We ran vdW-DF-cx on GeMnP2 (space group I-42d) and found that its volume is 19.7 A^3/atom.

We ran PET-MAD (a learned potential that was trained on r²SCAN), at its own relaxed structure and not DFT's on Cl5Ta (space group C2/m) and found that its volume is 28.3 A^3/atom. Measurements on it find a volume of 26.38 Å³/atom (193 K, diffraction).